Simulation summary

r2SCAN+D3(BJ) run on YSbSe4 in P-1, #2, at a pressure of 0.5 GPa finished: lowest ω_opt(Γ) (< 0 if imaginary) = 49.26 cm^-1
RPA@r2SCAN run on TaVB4 in P6/mmm, #191 finished: E_f = -0.69 eV atom⁻¹
PBEsol run on FeB in P-6m2, #187, +1.5% isotropic strain within the (11-20) plane finished: density of states N(E) averaged over approximately E_F ± 0.2 eV = 0.468 states/eV per atom, mean magnitude of the group velocity on the Fermi surface = 3.442 10⁵ m/s, ΔE vs. the undeformed cell = 6.821 meV atom⁻¹, mean in-plane normal stress in the tension-positive convention = 9.055 GPa
PBEsol run on La3YIn4S12 in Pm, #6 finished: orientationally averaged effective hole mass (harmonic average) = 0.535 mₑ, Voigt–Reuss–Hill shear modulus = 24.18 GPa, Hill-averaged Young's modulus = 65.11 GPa, highest zone-center phonon frequency of the computed cell = 319.0 cm^-1, VRH Poisson's ratio = 0.346, v_L (polycrystal) = 4.537 km s⁻¹
spline MEAM (force field) run on body-centered cubic Ta, +1.2% [111] uniaxial strain finished: ΔE vs. the undeformed cell = 2.049 meV atom⁻¹, axial stress under uniaxial loading (tensile positive) = 2.934 GPa
HISS run on VF2Cl2 in P2/c, #13 finished: computed E_gap = 3.28 eV
r2SCAN run on Sr5MgS6 in C2/m, -2.4% uniaxial strain along [010] finished: ΔE vs. the undeformed cell = 3.828 meV atom⁻¹, axial stress under uniaxial loading (tensile positive) = -1.984 GPa
PET-OMAD-S (machine-learned potential) run on NbS in P-6m2, #187 finished: volume per atom = 15.2 A^3/atom; vs expt.: volume 15.55 Å³/atom (diffraction)
PBEsol run on Ag4S3O3 in P1, at 2.5 GPa (remark: without LO-TO splitting) finished: top zone-centre optical mode = 524 cm^-1
HSE06 run on CoAl2 in P-62m, #189 finished: volume per atom = 12.7 A^3/atom
SevenNet-0+D3(BJ) (machine-learned potential) run on LiAg3TiSe4 in P-43m finished: E_f = -0.54 eV atom⁻¹
r2SCAN+D3(BJ)-ATM run on CaS3 in Aea2, -1.5% biaxial strain in the (001) plane finished: volume per atom = 21.6 A^3/atom
GW (G0W0 from r2SCAN) run on MgCd2HgSeTe3 in Cm, #8 finished: computed E_gap = 1.37 eV
r2SCAN+D3(BJ) run on dehydroxylated pyrophyllite (Al2Si4O11) in P-1 finished: lowest ω_opt(Γ) (< 0 if imaginary) = 80.70 cm^-1
r2SCAN run on Hg5Sn3Se8 in R-3m finished: density of states N(E) averaged over approximately E_F ± 0.4 eV = 0.284 states/eV per atom
BEEF-vdW run on MgNbVO2F8 in Cm finished: volume per atom = 15.9 A^3/atom
r2SCAN+D3(BJ) run on Cd3Mg2Se2Te3 in R3m finished: orientationally averaged effective hole mass (harmonic average) = 0.370 mₑ
LDA run on BaSr3S4 in P4/mmm, #123 (remark: without LO-TO splitting) finished: top zone-centre optical mode = 258 cm^-1
HSE06 run on MgLaScCd in F-43m, +2% uniaxial strain along [100] finished: lowest ω_opt(Γ) (< 0 if imaginary) = 93.66 cm^-1
PET-OMat-S (machine-learned potential) run on Y4MoAl3 in I4/mmm, #139 (remark: without LO-TO splitting) finished: top zone-centre optical mode = 253 cm^-1
r2SCAN run on rutile GeO2, -2% [001] uniaxial strain finished: average strain perpendicular to the loading direction = 0.682 %
Tersoff (force field) run on Ge3Si7 in Imm2, #44, +1% [010] uniaxial strain (remark: without LO-TO splitting) finished: top zone-centre optical mode = 521 cm^-1; vs expt.: Ge3Si7 (alloy, Fd-3m): highest zone-centre phonon 499 cm⁻¹ (film, Raman)
PBEsol run on Rb2NaBaF6 in Fm-3m, #225 (remark: without LO-TO splitting) finished: top zone-centre optical mode = 373 cm^-1
HSE06 run on SnGe3Si6 in R3m, #160, +2.4% biaxial strain in (0001), no Poisson relaxation finished: computed E_gap = 0.63 eV